DFT results

CuPt-ordered InAlP2 (R3m, No. 160), at 0.5 gigapascals by GW (G0W0 from PBEsol) → computed bandgap 1.95 eV [experiment: Al0.5In0.5P (alloy, F-43m): smallest direct gap = 2.61 eV (film, 6e+17 carriers per cm³, p-type cladding layer in laser structure, photoreflectance)]
cubic SrLaZnSbO6 (F-43m, No. 216) by HSE06@PBE → computed lowest direct band-gap energy E_dir 3.911 eV
Sr3HfMn2O9 (P4mm), -2.25% biaxial strain in the (001) plane by r2SCAN meta-GGA → magnetic moment per atom 0.00 Bohr magnetons per atom
Mo4S5Se3 (Pm), Pm order with 25% unlike pairs by rVV10 (remark: doubtful: it includes the strain energy of another functional's geometry) → enthalpy of formation -0.79 eV per atom
ScGa2AlN4 (P-42m), at 4 GPa by mBJ → computed lowest direct band-gap energy E_dir 4.266 eV
gamma-silicon nitride (Fd-3m, No. 227) by DFT (PBE) (remark: without LO-TO splitting) → highest Γ-point phonon frequency 936 cm^-1 [experiment: Si3N4 (beta, P63/m): highest zone-centre phonon = 1045 cm⁻¹ (ceramic, 300 K, micro-Raman)]
orthorhombic W5Mo2 (Fmmm, No. 69) by PET-OMat-S (machine-learned potential) → incompressibility 280 GPa
GeSi3O8 (C2/m), +1.5% biaxial strain in the (100) plane by DFT-LDA → electron effective mass 0.47 m_e
monoclinic Ga3AlO6 (Cm, No. 8), (100)-plane biaxial strain: -0.8% by HSE06@PBE → computed bandgap 4.27 eV [experiment: Al0.5Ga1.5O3 (alloy, monoclinic beta, C2/m): band gap = 5.15 eV (film, XPS energy loss onset)]
trigonal In2GaSbAs2 (P3m1, No. 156) by DFT (PBE) → wavenumber of the lowest-lying optical phonon at the Brillouin zone centre (negative if imaginary) 36.39 cm^-1
SnSi4C5 (R3m), +1.5% uniaxial strain along [11-20] by DFT (PBEsol) → atomic volume 11.5 Å3/atom
wurtzite aluminum nitride, (0001)-plane biaxial strain: -0.8% by DFT-LDA → out-of-plane strain normal to (0001) 0.488 %
orthorhombic IrSbS (Pmn2_1, No. 31) by DFT-LDA → cell parameter a 3.818 Å, unit-cell parameter b 4.866 Å, lattice constant c 5.978 Å, theoretical density 10.35 g/cm³, mean distance to the closest neighbouring atom 2.428 Å [experiment: IrSbS (tolovkite, P213): density = 10.5 g/cm³]
Cd4S3Se (Pmm2), +1.6% biaxial strain in the (001) plane by DFT (PBEsol) → atomic volume 25.8 Å3/atom
tetragonal LaTiO2Te (P4/mmm, No. 123) by DFT-LDA → electronic DOS in a window of about ±0.2 eV centered on the Fermi energy 0.438 states/eV per atom
hexagonal Na6SbBi (P-6m2, No. 187), [1-100] axis strained uniaxially by +0.5% by DFT (PBE) (remark: without LO-TO splitting) → highest Γ-point phonon frequency 185 cm^-1